Computed values

Within PET-MAD-S 1.6 (machine-learned potential), Rh₈CuAu (P4/m) is found to have a bulk modulus B of 223 GPa.
TaRhNi₂ (I-4m2) was studied in hybrid DFT (HSE06) (remark: doubtful: it includes the strain energy of another functional's geometry), where its formation energy from the elements equals -0.4 eV per atom.
Within DFT (LDA), PbS (P21/m) (at 3 GPa) is found to have an average volume per atom of 25 Å^3/atom. In the lab, PbS (Fm-3m) at ambient pressure shows a volume of 26.06 Å³/atom (250 K, diffraction).
TlCdFBr₂ (P2₁/m) (biaxial ε_∥ = +0.5%, (001) plane) was studied in rVV10, where its average volume per atom equals 27 Å^3/atom.
Within DFT-PBEsol, LiOsF₆ (R-3) is found to have an average volume per atom of 14 Å^3/atom.
Be₂SnZn₂Se₅ (Imm2) was studied in optB88-vdW, where its average volume per atom equals 23 Å^3/atom.
Within PET-OMat-S (machine-learned potential), CaZn₃O₄ (R-3m) is found to have a bulk modulus B of 144 GPa.
Ta₂O₅ (C2/m) (biaxial ε_∥ = +1%, (100) plane) was studied in DFT (r2SCAN), where its E(ε) − E(0) equals 1.639 meV/atom and its half-trace of the in-plane stress tensor (compression negative) equals 1.488 GPa.
Within SevenNet-0 (machine-learned potential), TaNbWCu (P4mm) is found to have a G_H of 25.25 GPa, a VRH Young's modulus of 72.49 GPa, an elastic tensor component C11 of 223.5 GPa, an elastic tensor component C12 of 183.4 GPa, an elastic tensor component C13 of 173.3 GPa and an elastic tensor component C33 of 189.5 GPa.
Y₂ZrN₃ (I4/mmm) was studied in PET-OMAD-S (machine-learned potential), where its formation energy from the elements equals -1.9 eV per atom.
Within DFT (r2SCAN), cristobalite-type GeO₂ (P4₁2₁2) (biaxial ε_∥ = +2%, (110) plane) (remark: without LO-TO splitting) is found to have an ω_max(Γ) of 952 cm⁻¹. When unstrained GeO2 (rutile-type, P42/mnm) is measured, the highest zone-centre phonon is 873 cm⁻¹ (300 K, micro-Raman spectroscopy).
CuGePTe (R3m) was studied in SevenNet-0 (machine-learned potential), where its bulk modulus B equals 59 GPa.
BeZnS2 (R3m) (-0.8% biaxial strain in the (0001) plane) was studied in DFT (r2SCAN), where its cell parameter a equals 3.601 Å, its unit-cell edge length c equals 17.94 Å, its mass density equals 3.425 g cm⁻³, its mean nearest-neighbor separation equals 2.158 Å, its shortest bond length from Zn to its first coordination sphere equals 2.273 Å and its longest Zn–neighbour distance in the first coordination sphere equals 2.314 Å.
Within DFT (r2SCAN), LiCuGa₂O₄ (P-6m2) is found to have a mass density of 5.262 g cm⁻³, a mean nearest-neighbor separation of 1.850 Å, a cell parameter a of 2.975 Å, a unit-cell edge length c of 11.28 Å and a mean bond length between the Li site and its 2 nearest neighbours of 1.758 Å.
Sc₃InO₆ (P-3m1) was studied in evGW@r²SCAN, where its calculated VBM–CBM gap equals 5.0 eV.
Within hybrid DFT (HSE06), Fr₂CuAgO₄ (Amm2) (uniaxial [100] strain of +3%, laterally clamped) is found to have a softest optical mode frequency at q = 0 (negative if unstable) of 36.39 cm⁻¹.
Within hybrid DFT (HSE06), AlGa₂PSb₂ (Cm) is found to have an average volume per atom of 26 Å^3/atom.
Within DFT-PBEsol, Al₂PAs (P3m1) is found to have a static relative permittivity of 11.
AgIn₂Ga₃S₄Se₄ (P2) was studied in DFT (r2SCAN), where its formation energy from the elements equals -0.7 eV per atom.
Al₂Rh (Pmmm) was studied in PBEsol+DMFT, where its calculated VBM–CBM gap equals 0.0 eV.
Within rev-vdW-DF2, Mg₃ZnGa₂Al₃ (P-62m) is found to have an average volume per atom of 18 Å^3/atom.
Al3PAs2 (I-4m2) was studied in hybrid DFT (HSE06), where its calculated VBM–CBM gap equals 2.1 eV.
BaWP₃ (C2/m) was studied in DFT-PBEsol, where its electronic density of states near the Fermi level (within about 0.2 eV) equals 0.359 states/eV per atom.
Within PBE0, BN (Fmm2) is found to have a calculated VBM–CBM gap of 5.4 eV. In the lab, BN (hexagonal, P63/mmc) shows a band gap of 5.8 eV (direct).
Within optB88-vdW, Ti4C2SbP (P-6m2) is found to have an electronic density of states near the Fermi level (within about 0.2 eV) of 0.513 states/eV per atom.
Pb₂HfZrO₆ (Imm2) was studied in DFT (r2SCAN), where its m_e* equals 0.39 m_e.
Within DFT (LDA), Al2NP (R3m) is found to have a G_H of 54.66 GPa, a VRH Young's modulus of 141.8 GPa, an elastic tensor component C11 of 183.7 GPa, an elastic tensor component C12 of 64.53 GPa, an elastic tensor component C13 of 72.96 GPa and an elastic tensor component C33 of 282.6 GPa.
TiRh3 (Pm-3m) was studied in DFT-PBEsol (remark: without LO-TO splitting), where its ω_max(Γ) equals 224 cm⁻¹.
Y₂CoPtC (P4/mmm) was studied in GAM, where its average volume per atom equals 18 Å^3/atom.
zincblende SiGe (+3.6% equibiaxial strain in (111), other strain components zero) was studied in GFN1-xTB (tight binding), where its E(ε) − E(0) equals 29.75 meV/atom and its half-trace of the in-plane stress tensor (compression negative) equals 5.053 GPa.
IrCuAl₂ (Cmme) was studied in DFT (r2SCAN) (remark: doubtful), where its room-temperature resistivity equals 25 uOhm cm.
Within hybrid DFT (HSE06), WSi₂ (Fddd) is found to have a softest optical mode frequency at q = 0 (negative if unstable) of 175.5 cm⁻¹.